{"formula": "cubic BaSnO3", "xc": "HSE06", "electronic permittivity": 4.10, "expt.": "electronic permittivity = 3.39 (cubic perovskite, single crystal)"}
{"formula": "wolframite NiWO4", "xc": "B3LYP", "calculated least direct gap [eV]": 4.25, "expt.": "NiWO4 (P2/c): smallest direct gap = 3.0 eV (nanostructure, UV-Vis-NIR absorbance)"}
{"formula": "Cr2(SO4)3", "sg": "R-3", "xc": "PBE0", "spin moment of Cr [μB]": 2.44}
{"formula": "MoBr3", "sg": "Pmmn", "xc": "rVV10", "volume [Å³ per atom]": 28.8, "expt.": "volume = 28.70 Å³/atom (298 K, diffraction)"}